DFT (PBE) predicts that orthorhombic Hf₂SnGeO₈ (Immm, no. 71) has a volume of 11.9 Å³ per atom.

MACE-MPA-0 (machine-learned potential) predicts that cubic Li₃Ag (Fm3̄m, no. 225) has a volume of 17.2 Å³ per atom.

DFT (PBE) gives rock salt NaBr a volume of 27.7 Å³ per atom. When it is measured, the volume is 26.65 Å³/atom (305 K, diffraction).

DFT (PBE) gives cubic Cs₂TlMnF₆ (Fm3̄m, no. 225) a volume of 20.3 Å³ per atom.

DFT (PBE) predicts that tetragonal PdNi₂ (I4/mmm, no. 139) (alternating spin-up and spin-down (110) planes) has a volume of 12.4 Å³ per atom.

DFT (PBEsol) gives orthorhombic GePb₄C₄Sn (Imm2, no. 44) a volume of 20.2 Å³ per atom.

GFN1-xTB (tight binding) gives cubic In₄PAs₃ (P4̄3m, no. 215) a volume of 27.7 Å³ per atom.

GFN1-xTB (tight binding) gives hcp Cu (P6₃/mmc, no. 194) (-1.6% (0001) biaxial strain) a volume of 13.8 Å³ per atom. In experiments on unstrained Cu (Fm-3m), the volume is 11.81 Å³/atom (diffraction).

CHGNet 0.3.0 (machine-learned potential) gives β-Sn₃N₄ (ε_[0001] = -2%, uniaxial) a volume of 17.4 Å³ per atom.

PBE+D3(BJ) predicts that hexagonal LiC₁₂ (P6/mmm, no. 191) has a volume of 8.6 Å³ per atom.

DFT (r2SCAN) gives epsilon-ZrH2 (I4/mmm) a volume of 9.2 Å³ per atom. Measurements on ZrH2 (I4/mmm) find a volume of 9.13 Å³/atom (diffraction).

DFT (LDA) gives tetragonal MoGeSi (I4mm, no. 107) (ε_[001] = +1.5%, uniaxial) a volume of 14.0 Å³ per atom.